DFT results

| formula | symmetry | case | method | remark | result | observed |
|---|---|---|---|---|---|---|
| rutile WO2 | P42/mnm | - | PET-OMAD-S (machine-learned potential) | - | volume per atom 11 A^3/atom | WO2 (P21/c): volume = 11.09 Å³/atom (diffraction) |
| ZrSnO4 | C2, no. 5 | (001) biaxial strain, ε = +1.5% | PBEsol | doubtful | direction-averaged hole mass m_h (harmonic mean) 3.287 m_0 | - |